nickel subsulfide (Ni3S2) [R32, #155], (0001) facet, thickness t = 9.3 Å by DFT (LDA) -> calculated band gap 0.00 eV; vs observed: bulk Ni3S2 (R32): band gap = 0 eV (a metal, no gap)
Pd2Al [Pnma], Au substituting for Al, 1 in 8 by HSE12s -> density of states within about 0.4 eV of the Fermi level 0.291 states/eV per atom